Simulation summary

formula; symmetry; system; method; cell volume per atom [Å³ per atom]; expt.
SiGe; P63/mmc; +2.4% uniaxial strain along [11-20]; PET-OMat-S (machine-learned potential); 22.2; -
GaAlO3; R32; +1.5% biaxial strain in the (0001) plane; PBEsol; 9.3; -
anatase TiO2; I41/amd; +2% biaxial strain in the (001) plane; Buckingham (force field); 11.6; unstrained TiO2 (I41/amd): volume = 11.35 Å³/atom (298 K, diffraction)
tetragonal Ni6CoMn; #123; +1.5% uniaxial strain along [001]; PBE; 11.2; -
monoclinic FeVCs2F8; #13; -; PBE+U; 17.5; -
cubic TiBaO3; -; -1% uniaxial strain along [111]; r2SCAN; 12.8; unstrained TiBaO3 (Pm-3m): volume = 12.89 Å³/atom (diffraction)
ZrC; R-3m; -; AM05; 16.6; ZrC (Fm-3m): volume = 12.98 Å³/atom (298 K, diffraction)
cubic Ni2CoMn; #216; -; PET-OMat-S (machine-learned potential); 11.4; -
monoclinic MoW3S2Se6; #6; +3% uniaxial strain along [010]; PET-MAD-S 1.6+D3(BJ) (machine-learned potential); 20.5; -
tetragonal AlCdS2F; #123; -; LDA; 15.7; -
Co7PtPd6; P4/mmm; at 8 GPa; PBEsol; 12.3; -
tetragonal ReWO6; #123; -; PBEsol; 13.6; -
TiCu3O4; P2/m; at 1.5 GPa; r2SCAN; 11.4; -
Ti7C3N4; I4mm; +3% biaxial strain in the (001) plane; PET-OMat-S (machine-learned potential); 10.3; -
orthorhombic Nb5TaP6; #44; -; PET-OMAD-S (machine-learned potential); 15.6; -
HfN; P63/mmc; -1.5% biaxial strain in the (0001) plane; PBEsol; 11.2; unstrained HfN (Fm-3m): volume = 11.53 Å³/atom (diffraction)
orthorhombic Ti3HfSi4; #47; -; r2SCAN; 15.2; -
cubic PbNaLi2; #225; -; PET-OMat-S (machine-learned potential); 21.7; -
Y2Ni12As7; P-6; -; PBE; 13.8; -
cubic HfSiO4; #216; -; PBE; 23.3; HfSiO4 (I41/amd): volume = 10.73 Å³/atom (diffraction)
trigonal Ge7Si; #156; -; GFN1-xTB (tight binding); 24.0; -
trigonal Ge2SiC; #156; at 4 GPa; PBE; 17.4; -
trigonal SnSiGe2; #156; +1.2% uniaxial strain along [11-20]; GFN1-xTB (tight binding); 25.6; -
C; Fd-3m; -; LDA; 5.5; volume = 5.67 Å³/atom (303 K, diffraction)
hexagonal TiB2; -; -; PBE; 8.6; volume = 8.55 Å³/atom (diffraction)
trigonal AlGaN2; #156; -1% biaxial strain in the (0001) plane; PBEsol; 10.8; -
orthorhombic Ti2CaO4; #63; -; PET-OMat-S (machine-learned potential); 10.9; volume = 10.87 Å³/atom (diffraction)
CuGaSTe; R3m; -; PET-MAD-S 1.6+D3(BJ) (machine-learned potential); 22.4; -
rhombohedral Al2PAs; #160; -; MACE-MPA-0 (machine-learned potential); 21.9; -
CoAl; Imma; -; MACE-MPA-0 (machine-learned potential); 12.1; -
monoclinic Ti3HfO8; #3; +3% biaxial strain in the (001) plane; GFN1-xTB (tight binding); 10.0; -
rhombohedral Sn2CdMgO6; #146; +2% biaxial strain in the (0001) plane; PBEsol; 12.4; -